As measured, Mg10Si3O14(OH)4 (superhydrous phase B, Pnnm) has a bulk modulus of 142.6 GPa (300 K, pressure derivative 5.8, quartz pressure standard, diamond anvil cell compression). When Mg10Si3O14(OH)4 (space group Pnn2) is calculated with HSEsol, the B_0 is 157 GPa.
We ran r²SCAN+D4 on GdFe3B4O12 (space group No. 155) and found that its B_0 is 183 GPa.
Measurements on Ti3SiC2 (P63/mmc) find a bulk modulus of 187 GPa (polycrystal). We ran RPBE on Ti3SiC2 (space group No. 194) and found that its B_0 is 175 GPa.
In experiments on Mn3O4 (I41/amd), the bulk modulus is 134 GPa (tetragonal spinel, powder, high-pressure XRD). When tetragonal spinel Mn3O4 is calculated with RPBE, under hydrostatic pressure, the B_0 is 90 GPa.
Experimentally, InZr2C (P63/mmc) has a bulk modulus of 127 GPa (MAX phase). We ran optB88-vdW on InZr2C MAX phase and found that its B_0 is 121 GPa.
Experiment gives NaBr (Fm-3m) a bulk modulus of 19.9 GPa (rocksalt, 293 K). When rock-salt NaBr is calculated with DFT (LDA), the B_0 is 27 GPa.
When Rb2CuCl4 (space group Cmce) is calculated with hybrid DFT (HSE06), the B_0 is 14 GPa.
As measured, AgCl (Fm-3m) has a bulk modulus of 44 GPa. We ran DFT (PBEsol) on rock-salt AgCl and found that its B_0 is 57 GPa.
Experiment gives ZnCO3 (R-3c) a bulk modulus of 124 GPa. When smithsonite (ZnCO3) (space group No. 167) is calculated with vdW-DF2, Reuss's bound, as under hydrostatic pressure, the B_0 is 104 GPa.
When UO2 (Fm-3m) is measured, the bulk modulus is 207 GPa (energy-dispersive high-pressure XRD). When UO2 (space group Fm-3m) is calculated with BEEF-vdW, the B_0 is 179 GPa.
Measurements on TbB4 (P4/mbm) find a bulk modulus of 176.1 GPa (powder, 295 K, diamond-cell XRD to 10 GPa). When TbB4 (space group P4/mbm) is calculated with r²SCAN+D4, the B_0 is 189 GPa.
In experiments on Al2Cu (I4/mcm), the bulk modulus is 117 GPa (powder, equation of state fit). We ran r²SCAN+D4 on theta-Al2Cu (space group No. 140) and found that its B_0 is 119 GPa.